Compound  Symmetry  Case  Functional  Atomic volume [Å³/atom]  measured
BInSb₂  R3m  -  DFT (PBE)  27  -
C₄Nb₅Ti₃  P3m1  -  PET-OMat-S (machine-learned potential)  14  -
CoRuSi₄  R3̄m  -  DFT (PBE)  14  -
TiNiSi2  P4/mmm  -1.5% biaxial strain in the (001) plane  r2SCAN meta-GGA  12  -
SnAl2GeO6  R3  +1.2% biaxial strain in the (0001) plane  DFT (PBEsol)  10  -
ordered In₀.₅Ga₀.₅As₀.₅Sb₀.₅  Pmm2  -  PBE+D3(BJ)  29  -
Al₂GeO₇Si  Cm  -  r2SCAN meta-GGA  10  -
CGe₄Si₃  Cm  ε_biax = -2.4% in the (001) plane  PET-MAD-S 1.6 (machine-learned potential)  18  -
CoF₄Pd  Cmmm  ε_biax = +0.5% in the (001) plane  CHGNet 0.3.0 (machine-learned potential)  13  -
ordered AgTa₀.₅Nb₀.₅O₃  R3̄  -  PET-MAD-S 1.6 (machine-learned potential)  12  -
K₆NbSe₈V  R3  -  PET-MAD-S 1.6 (machine-learned potential)  32  -
ordered Mg₀.₂₅Cd₀.₇₅  P6̄m2  -  PET-OMat-S (machine-learned potential)  22  Mg0.25Cd0.75 (P63/mmc): volume 21.22 Å³/atom (diffraction)